| Formula | Space group | Method | Remark | Result | observed |
|---|---|---|---|---|---|
| trigonal VAl2S4 | P-3m1, No. 164 | HSE06 hybrid DFT | - | calculated minimum direct band gap 1.96 eV | - |
| monoclinic PtGeO4 | P2/m, No. 10 | HSE06 hybrid DFT | - | calculated minimum direct band gap 1.43 eV | - |
| BaMgCdBiSb | P2/m | HSE06 hybrid DFT | - | calculated minimum direct band gap 0.93 eV | - |
| orthorhombic V2SiO5 | Fddd, No. 70 | HSE06 hybrid DFT | - | calculated minimum direct band gap 3.08 eV | - |
| trigonal Be2Mg3P2S2 | P-3m1, No. 164 | HSE06+D3 | - | calculated minimum direct band gap 3.35 eV; theoretical density 2.67 g/cc; energy relative to competing phases 15 meV per atom | - |
| SbN | P63mc | HSE06 hybrid DFT | - | calculated minimum direct band gap 2.60 eV | - |
| rock-salt PbSe | - | HSE06 hybrid DFT | - | calculated minimum direct band gap 0.72 eV; calculated energy gap including spin-orbit interaction 0.15 eV | smallest direct gap 0.29 eV (rocksalt, 300 K, direct), band gap 0.26 eV (295 K, optical absorption edge) |
| monoclinic BeB2O4 | Pc, No. 7 | r2SCAN meta-GGA | - | calculated minimum direct band gap 9.21 eV | - |
| orthorhombic MoY2O6 | Ccce, No. 68 | HSE06 hybrid DFT | - | calculated minimum direct band gap 4.09 eV; theoretical density 5.30 g/cc; energy relative to competing phases 19 meV per atom | - |
| monoclinic InDyI3Cl | P21/c, No. 14 | HSE06 hybrid DFT | 4f levels left out | calculated minimum direct band gap 3.50 eV; calculated energy gap including spin-orbit interaction 3.30 eV | - |
| monoclinic VPtB5P6O26 | P2, No. 3 | HSE06 hybrid DFT | - | calculated minimum direct band gap 2.25 eV | - |
| tetragonal Be15ZnO16 | P-4m2, No. 115 | HSE06 hybrid DFT | - | calculated minimum direct band gap 4.02 eV | - |
| monoclinic LiO | C2/m, No. 12 | HSE06 hybrid DFT | - | calculated minimum direct band gap 1.12 eV | LiO (P63/mmc): optical gap 3.0 eV (powder, 295 K, UV/Vis diffuse reflectance) |
| NbVO5 | P4/nmm | r2SCAN meta-GGA | - | calculated minimum direct band gap 2.17 eV | - |
| SnGeTe2 | Cc | HSE06 hybrid DFT | - | calculated minimum direct band gap 0.72 eV | - |
| triclinic ZnGeO3 | P1, No. 1 | HSE06 hybrid DFT | - | calculated minimum direct band gap 3.96 eV | - |